Simulation summary

intermetallic ThIr2 (space group Fd-3m) / PBEsol / average DOS within approximately ±0.4 eV of the Fermi level 0.829 states/eV per atom
ScNbS2Se2 (space group Pm) / rev-vdW-DF2 / average DOS within approximately ±0.4 eV of the Fermi level 0.222 states/eV per atom
ordered MoS0.5Se1.5 (space group P3m1) / rev-vdW-DF2 / unit cell dimension a 3.268 Å / c-axis length 12.86 Å
tin silicide (SnSi5) (space group P3m1), Sb_Si (site 3 of 5), 1 in 20 / PBE (remark: doubtful) / net magnetic moment of the simulation cell (spin only) 0.323 μ_B / largest single-site spin moment (m_max) 0.008 μ_B
silver bismuth sulfide (AgBiS) (space group Pnma), Se_S, 1 in 8 / LDA / theoretical HOMO-LUMO gap 0.000 eV
B1 PbSe, (001) surface, 18.3 Å film / HSE06@PBE / IP 4.63 eV
fluorite-type Al2Au, (111) surface, 10.4 Å film / MACE-MPA-0 (machine-learned potential) / specific surface energy 0.90 J/m²
ordered NiGe0.5Si0.5 (space group Pmc2_1), (010) surface, 17.2 Å film / PET-OMat-S (machine-learned potential) / specific surface energy 1.78 J/m²
pyrargyrite Ag3SbS3 (space group R3c), Bi substituting for Sb, 1 in 4 / PBEsol / ΔE_sub -0.07 eV
indium aluminum gallium arsenide (In4AlGaAs6) (space group Cm), (010) surface, 12.6 Å film / r2SCAN / specific surface energy 0.60 J/m²
wolframite-type ScNbO4 / PBE / static dielectric constant 28.3
indium bromide (InBr) (space group Cmcm) / rev-vdW-DF2 / unit cell dimension a 4.509 Å / b 12.34 Å / c-axis length 4.628 Å; vs experimental value: a = 4.46, b = 12.39, c = 4.73 Å (diffraction, on the paper's own axes)